Simulation summary

When a sheet of HfZr3Se8 (space group P-3m1) (2 layers) is calculated with PBE0@PBE, the electron affinity is 4.5 eV.
We ran rev-vdW-DF2 on a 2D sheet of ordered PtS0.5Se1.5 (space group #8) (1 layer) (remark: doubtful) and found that its electron affinity is 4.8 eV.
When a 2D sheet of MnBi2Se2Te2 (space group #166) (2 layers) is calculated with DFT (LDA), the electron affinity is 4.1 eV.
When the (010) surface of orthorhombic BaCl2 (space group Pnma) (7.1 Å film) is calculated with HSE06@PBE, the electron affinity is 1.9 eV.
When the (110) surface of InN (space group F-43m) (8.8 Å film) is calculated with DFT-PBEsol, the electron affinity is 4.8 eV. Experimentally, InN (P63mc) has an electron affinity of 5.8 eV (approximate value).
When a sheet of W2Se3Te (space group P21/m) (2 layers) is calculated with PBE+D3(BJ), the electron affinity is 3.4 eV.
When Li4NH(110) (space group #88) (5.1 Å film) is calculated with DFT-PBEsol, the electron affinity is 1.7 eV.
We ran r2SCAN+D3(BJ) on the (110) surface of AgGaTe2 (space group I-42d) (4.5 Å film) and found that its electron affinity is 3.7 eV.
When zinc-blende CdTe(110) (13.8 Å film) is calculated with DFT-PBEsol, the electron affinity is 4.1 eV. Experiment gives CdTe (F-43m) an electron affinity of 4.28 eV.
When a 2D sheet of 3R-MoSSe (space group #160) (1 layer) is calculated with rVV10 (remark: doubtful), the electron affinity is 3.8 eV.
When ordered CdS0.5Te0.5(11-20) (space group #156) (4.3 Å film) is calculated with DFT-PBEsol, the electron affinity is 3.4 eV.
We ran DFT-PBE on the (11-20) surface of InGaAlAs3 (space group P3m1) (6.2 Å film) and found that its electron affinity is 4.7 eV.
We ran rev-vdW-DF2 on a 2D sheet of alpha-GeSe (2 layers) and found that its electron affinity is 3.7 eV. In the lab, GeSe (Pnma) shows an electron affinity of 4.27 eV (ionisation energy less the band gap).
When a sheet of Ga6Se5S is calculated with HSE06@PBE (remark: doubtful), the electron affinity is 3.4 eV.
We ran DFT (LDA) on zinc-blende ZnS(110) (9.5 Å film) and found that its electron affinity is 4.0 eV. In experiments on the (110) surface of ZnS (F-43m), the electron affinity is 3.8 eV ((110) face, photoemission ionisation energy minus band gap).
We ran DFT-PBEsol on rutile-type ZrO2(100) (4.9 Å film) and found that its electron affinity is 3.2 eV. Experimentally, ZrO2 (phase not stated) has an electron affinity of 2.5 eV.